Task: estimate the PBE result for ZrAl₃ in C2/m, No. 12.
Answer: unit-cell edge length a 5.679 angstrom, cell parameter along the b axis 5.679 angstrom and unit-cell edge length c 9.117 angstrom

Q: What does PBE give for CoNiSi₄ in Pmmn, No. 59 (remark: doubtful)?
A: The average DOS within approximately ±0.4 eV of the Fermi level is 0.191 states/eV per atom.

Q: What does PBE give for YCuAs2 in P4/nmm?
A: The unit-cell edge length a is 3.916 angstrom and the unit-cell edge length c is 9.885 angstrom.
Experiment gives it a = 3.888, c = 9.881 Å (293 K, diffraction).

Task: estimate the AM05 result for ZnCd₄S₄Te in I4̄m2, No. 119 (remark: doubtful: the pseudopotential, basis or grid may have caused an error).
Answer: hole eff. mass (directional harmonic avg.) 0.510 m0 and energy of mixing ΔE_mix (reference states: Zn₅S₄Te and Cd₅S₄Te, both in space group I4̄m2) 0.620 meV atom⁻¹